DFT results

* inverse Heusler CoFe₂Ga: revTPSS a-axis length 5.642 Å
* Bi₂O₅Sr₂ in Pnma, No. 62: MS2 a-axis length 14.277 Å, b-axis lattice constant 6.171 Å, c lattice constant 7.666 Å; vs experiment: a = 14.307 Å (powder XRD, on the paper's own axes)
* NbFeSb (niobium iron antimonide) in F4̄3m, No. 216: r²SCAN+D4 a-axis length 5.911 Å; vs experiment: a = 5.95 Å (half-Heusler, ceramic)
* BiGdPd in F4̄3m, No. 216: PBE0 a-axis length 6.722 Å; vs experiment: a = 6.691 Å (300 K, powder X-ray diffraction)
* alpha-cobalt in P6₃/mmc, No. 194: RPBE a-axis length 2.517 Å, c lattice constant 4.072 Å; vs experiment: a = 2.5, c = 4.1 Å (hcp, 298 K)
* La₂O₂(SO₄) (lanthanum oxysulfate) in C2/c, No. 15: HSE06 a-axis length 14.401 Å, b-axis lattice constant 4.288 Å, c lattice constant 8.391 Å, crystallographic angle β 107.09 degrees; vs experiment: a = 14.362, b = 4.288, c = 8.391 Å (single crystal, single-crystal diffraction, on the paper's own axes)
* Ir (iridium): RPBE a-axis length 3.886 Å; vs experiment: a = 3.839 Å (fcc, 298 K)
* SeO₂ (selenium dioxide) in P4₂/mbc, No. 135: PBEsol a-axis length 8.355 Å, c lattice constant 5.078 Å; vs experiment: a = 8.35, c = 5.05 Å (tetragonal)
* C₂GeTi₃ in P6₃/mmc, No. 194: HSE06+D3 a-axis length 3.029 Å, c lattice constant 17.520 Å; vs experiment: a = 3.07, c = 17.76 Å
* Sr(NO3)2 in Pa-3: r2SCAN a-axis length 7.769 Å; vs experiment: a = 7.826 Å (cubic)
* paraelectric SbSI in Pnma: SCAN a-axis length 8.761 Å, b-axis lattice constant 4.099 Å, c lattice constant 10.455 Å; vs experiment: a = 8.49, b = 4.16, c = 10.1 Å (diffraction, on the paper's own axes)
* ilmenite-type magnesium metasilicate: r²SCANh a-axis length 4.717 Å, c lattice constant 13.525 Å; vs experiment: a = 4.736, c = 13.55 Å (akimotoite (ilmenite type), 298 K)
* m-gallium telluride: LAK a-axis length 18.285 Å, b-axis lattice constant 4.183 Å, c lattice constant 10.956 Å, crystallographic angle β 106.08 degrees; vs experiment: a = 17.404, b = 4.077, c = 10.456 Å (on the paper's own axes)
* Bi₄GeTe₇ in P3̄m1, No. 164: HSE06 a-axis length 4.361 Å, c lattice constant 25.281 Å; vs experiment: a = 4.356, c = 23.928 Å (trigonal, XRD)
* BiErPd in F4̄3m, No. 216: LAK a-axis length 6.774 Å; vs experiment: a = 6.595 Å (300 K, powder X-ray diffraction)
* cubic calcium fluoride: OFR2 a-axis length 5.405 Å; vs experiment: a = 5.464 Å (fcc, 298 K)
* CsSe₃YZn in Cmcm, No. 63: BEEF-vdW a-axis length 4.214 Å, b-axis lattice constant 16.343 Å, c lattice constant 11.073 Å; vs experiment: a = 4.141, b = 15.815, c = 10.928 Å (153 K, diffraction, on the paper's own axes)
* Tl2Hg3S4 in C2/c: MS2 a-axis length 11.698 Å, b-axis lattice constant 6.697 Å, c lattice constant 13.173 Å, crystallographic angle β 114.75 degrees
* ulexite (NaCaB₅O₆(OH)₆·5H₂O): PBE a-axis length 6.712 Å, b-axis lattice constant 8.892 Å, c lattice constant 12.968 Å, unit-cell parameter α 104.90 degrees, crystallographic angle β 90.23 degrees, interaxial angle gamma 109.50 degrees
* BaI₄O₁₂Pd in P1, No. 1: MS2 a-axis length 5.853 Å, b-axis lattice constant 7.360 Å, c lattice constant 8.021 Å, unit-cell parameter α 105.23 degrees, crystallographic angle β 93.96 degrees, interaxial angle gamma 112.96 degrees
* eulytite-type bismuth germanate: B3LYP a-axis length 10.750 Å; vs experiment: a = 10.513 Å (X-ray diffraction)
* YSi₂ (yttrium disilicide) in P6/mmm, No. 191: HSE06 a-axis length 4.027 Å, c lattice constant 4.054 Å; vs experiment: a = 3.83, c = 4.14 Å (diffraction)
* rock-salt lead sulfide: OFR2 a-axis length 5.912 Å; vs experiment: a = 5.936 Å (halite, 298 K)
* NaCl-type lanthanum antimonide: rVV10 a-axis length 6.591 Å; vs experiment: a = 6.48 Å (NaCl type (B1))
* antifluorite Li2Te in Fm-3m: PBE a-axis length 6.523 Å; vs experiment: a = 6.517 Å
* Ag₅CsTe₃ in P4₂/mnm, No. 136: vdW-DF3-opt2 a-axis length 14.594 Å, c lattice constant 4.548 Å; vs experiment: a = 14.67, c = 4.6 Å
* Pr3Ga3Ge2O10S3 in P-62c: optB86b-vdW a-axis length 10.106 Å, c lattice constant 7.404 Å
* magnesium aluminate spinel: LDA a-axis length 8.023 Å; vs experiment: a = 8.103 Å (spinel)
* γ-tin nitride: RPBE a-axis length 9.201 Å; vs experiment: a = 9.014 Å (powder X-ray diffraction)
* Nb2SnC MAX phase in P63/mmc: PBE0 a-axis length 3.245 Å, c lattice constant 13.698 Å; vs experiment: a = 3.241, c = 13.802 Å
* monoclinic CuMnO₂: revPBE+D3 a-axis length 5.540 Å, b-axis lattice constant 2.863 Å, c lattice constant 5.922 Å, crystallographic angle β 102.95 degrees; vs experiment: a = 5.592, b = 2.883, c = 5.892 Å (on the paper's own axes)
* Bi₂CaMg₂ in P3̄m1, No. 164: BEEF-vdW a-axis length 4.827 Å, c lattice constant 7.810 Å; vs experiment: a = 4.73, c = 7.68 Å (Al2CaSi2 type, X-ray diffraction)